| Formula | Symmetry | Case | Functional | Remark | Result | measured |
|---|---|---|---|---|---|---|
| Ti$_5$P$_3$ | #193 | - | DFT-r2SCAN | - | unit-cell parameter a 7.263 Å; c lattice constant 5.049 Å | a = 7.223, c = 5.094 Å (Mn5Si3 type, single crystal) |
| In$_4$GaAl$_2$As$_7$ | #8 | - | DFT-r2SCAN | - | unit-cell parameter a 13.86 Å; b lattice parameter 4.182 Å; c lattice constant 12.56 Å | - |
| Fe3Co4Al | P4/mmm | - | DFT-r2SCAN | - | unit-cell parameter a 4.013 Å; c lattice constant 5.682 Å | - |
| Ca$_2$Ni$_2$Zn | #71 | - | DFT-r2SCAN | - | unit-cell parameter a 4.120 Å; b lattice parameter 5.245 Å; c lattice constant 8.752 Å | - |
| CaTiP2O8 | C2/m | - | DFT-HSE06 | - | unit-cell parameter a 8.045 Å; b lattice parameter 5.218 Å; c lattice constant 7.052 Å | - |
| LiSbS$_2$ | #148 | substitutional zinc on the lithium site, 16.7% Zn | DFT-r2SCAN | - | unit-cell parameter a 14.11 Å; c lattice constant 9.301 Å; average bond length at the dopant site (6 nearest neighbors) 2.728 Å; volume change per atom 0.584 % | - |
| In$_2$AlN$_3$ | #8 | - | DFT-r2SCAN | - | unit-cell parameter a 12.40 Å; b lattice parameter 3.382 Å; c lattice constant 8.133 Å | - |
| GdAlO$_3$ perovskite | #62 | - | DFT-PBEsol | - | unit-cell parameter a 5.311 Å; b lattice parameter 7.427 Å; c lattice constant 5.228 Å; D$_{calc}$ 7.481 g/cm3; ⟨d$_{NN}$⟩ 1.979 Å; closest atom–atom distance 1.903 Å | a = 5.29, b = 7.44, c = 5.25 Å (powder XRD, on the paper's own axes), density 7.4 g/cm³ (perovskite, theoretical full density) |
| TaVO5 | P4/n | Mo substituting for Ta, 1 in 4 | DFT-PBEsol | - | unit-cell parameter a 6.759 Å; c lattice constant 4.004 Å; average bond length at the dopant site (6 nearest neighbors) 1.939 Å; volume change per atom -0.475 % | - |
| Zr5FeSb3 | P63/mcm | Pb substituting for Sb, 1 in 12 | DFT-PBEsol | - | unit-cell parameter a 8.554 Å; c lattice constant 5.734 Å; average bond length at the dopant site (13 nearest neighbors) 3.191 Å; volume change per atom 0.465 % | - |
| L12 TiCo$_3$ | - | substitutional hafnium on the titanium site, 1 in 8 | DFT-r2SCAN | doubtful | unit-cell parameter a 3.604 Å; average bond length at the dopant site (12 nearest neighbors) 2.606 Å; volume change per atom 1.316 % | - |
| Y$_4$ZnGa$_3$ | #25 | - | DFT-r2SCAN | - | unit-cell parameter a 4.105 Å; b lattice parameter 4.264 Å; c lattice constant 10.93 Å | - |
| Ga$_2$Te$_5$ | #87 | substitutional niobium on the tellurium site (3-fold site), 1 in 20 | DFT-HSE06 | - | unit-cell parameter a 8.062 Å; c lattice constant 6.735 Å; average bond length at the dopant site (2 nearest neighbors) 2.696 Å; volume change per atom -4.264 % | - |
| Ti$_3$Ru$_4$Al | #47 | substitutional iron on the ruthenium site (next to 4 Al and 4 Ti), 1 in 16 | DFT-r2SCAN | - | unit-cell parameter a 3.050 Å; b lattice parameter 4.288 Å; c lattice constant 8.577 Å; average bond length at the dopant site (8 nearest neighbors) 2.573 Å; volume change per atom -0.698 % | - |
| Ga$_6$P$_3$As$_2$Sb | #8 | - | DFT-r2SCAN | - | unit-cell parameter a 13.23 Å; b lattice parameter 3.987 Å; c lattice constant 11.27 Å | - |
| Li$_2$UMo$_2$O$_{10}$ | #2 | substitutional fluorine on the oxygen site (site 4 of 5), 5% F | DFT-PBEsol | - | unit-cell parameter a 5.538 Å; b lattice parameter 5.686 Å; c lattice constant 8.218 Å; mean separation between the doped site and its nearest neighbour (NN) 1.956 Å; volume change per atom -1.738 % | - |
| Sc$_3$RhGa$_3$Si$_2$ | #189 | - | DFT-r2SCAN | - | unit-cell parameter a 6.569 Å; c lattice constant 4.035 Å; D$_{calc}$ 5.540 g/cm3; ⟨d$_{NN}$⟩ 2.606 Å; closest atom–atom distance 2.530 Å | - |
| Ti$_2$Pt$_2$S$_3$Se$_5$ | #6 | substitutional arsenic on the sulfur site (site 3 of 3), 1 in 6 | r²SCAN+D3(BJ) | - | unit-cell parameter a 6.220 Å; b lattice parameter 3.592 Å; c lattice constant 11.04 Å; average bond length at the dopant site (3 nearest neighbors) 2.471 Å; volume change per atom -1.426 % | - |
| Sr$_2$NiCuSb$_2$ | #187 | substitutional cobalt on the nickel site, 1 in 4 | DFT-r2SCAN | - | unit-cell parameter a 4.432 Å; c lattice constant 9.106 Å; average bond length at the dopant site (3 nearest neighbors) 2.568 Å; volume change per atom 0.253 % | - |
| Ru$_2$PtGa$_3$ | #65 | - | DFT-r2SCAN | - | unit-cell parameter a 4.194 Å; b lattice parameter 12.74 Å; c lattice constant 3.104 Å; D$_{calc}$ 12.14 g/cm3; ⟨d$_{NN}$⟩ 2.592 Å; closest atom–atom distance 2.571 Å | - |
| InGa4AlSb6 | P2 | Sn substituting for Sb (next to 1 Al, 2 Ga and 1 In), 1 in 24 | DFT-r2SCAN | - | unit-cell parameter a 6.198 Å; b lattice parameter 6.202 Å; c lattice constant 9.838 Å; average bond length at the dopant site (4 nearest neighbors) 2.660 Å; volume change per atom -0.014 % | - |
| Nb$_2$GaC MAX phase | - | substitutional germanium on the carbon site, 1 in 8 | DFT-r2SCAN | - | unit-cell parameter a 3.196 Å; c lattice constant 13.53 Å; average bond length at the dopant site (6 nearest neighbors) 2.398 Å; volume change per atom 3.612 % | - |
| CdZrBi | #129 | - | DFT-r2SCAN | - | unit-cell parameter a 4.547 Å; c lattice constant 7.326 Å; D$_{calc}$ 9.049 g/cm3; ⟨d$_{NN}$⟩ 3.048 Å; average distance between Zr and its 12 nearest neighbours 3.161 Å | - |
| ordered Sn$_{0.1875}$Ge$_{0.1875}$Si$_{0.625}$ | #8 | substitutional arsenic on the germanium site (site 1 of 3), 1 in 6 | DFT-r2SCAN | - | unit-cell parameter a 14.93 Å; b lattice parameter 4.040 Å; c lattice constant 13.78 Å; average bond length at the dopant site (4 nearest neighbors) 2.533 Å; volume change per atom 0.043 % | - |
| Ag2CdGeS4 | I-42m | - | DFT-r2SCAN | - | unit-cell parameter a 5.608 Å; c lattice constant 11.71 Å; D$_{calc}$ 4.771 g/cm3; ⟨d$_{NN}$⟩ 2.354 Å; closest atom–atom distance 2.236 Å | Ag2CdGeS4 (orthorhombic): density 4.8334 g/cm³ (calculated from X-ray cell) |
| RuPtNi$_2$ | #123 | - | DFT-r2SCAN | - | unit-cell parameter a 2.647 Å; c lattice constant 7.127 Å; D$_{calc}$ 13.75 g/cm3; ⟨d$_{NN}$⟩ 2.561 Å; closest atom–atom distance 2.538 Å | - |
| SnAu$_2$F$_8$ | #2 | - | r²SCAN+D3(BJ) | - | unit-cell parameter a 5.052 Å; b lattice parameter 5.726 Å; c lattice constant 6.041 Å; D$_{calc}$ 6.907 g/cm3; ⟨d$_{NN}$⟩ 1.940 Å; average spacing between neighboring layers 4.301 Å | - |
| MoPd$_3$ | #166 | - | DFT-r2SCAN | - | unit-cell parameter a 2.765 Å; c lattice constant 27.14 Å; D$_{calc}$ 11.51 g/cm3; ⟨d$_{NN}$⟩ 2.735 Å; closest atom–atom distance 2.725 Å | - |
| Au | - | substitutional silicon, 1 in 27 | DFT-r2SCAN | - | unit-cell parameter a 4.119 Å; average bond length at the dopant site (12 nearest neighbors) 2.882 Å; volume change per atom -0.292 % | - |
| In$_6$Ga$_2$PtO$_8$ | #225 | substitutional lead on the indium site, 1 in 12 | DFT-r2SCAN | - | unit-cell parameter a 10.08 Å; average bond length at the dopant site (5 nearest neighbors) 2.434 Å; volume change per atom 1.570 % | - |
| ordered W$_{0.8}$Mo$_{0.2}$ | #87 | substitutional lead on the molybdenum site, 1 in 5 | DFT-r2SCAN | - | unit-cell parameter a 7.116 Å; c lattice constant 3.182 Å; average bond length at the dopant site (8 nearest neighbors) 2.834 Å; volume change per atom 1.598 % | - |
| Hf$_3$Si$_2$ | #127 | substitutional lutetium on the hafnium site (4-fold site), 1 in 24 | DFT-r2SCAN | - | unit-cell parameter a 7.021 Å; c lattice constant 3.661 Å; average bond length at the dopant site (4 nearest neighbors) 2.818 Å; volume change per atom 0.606 % | - |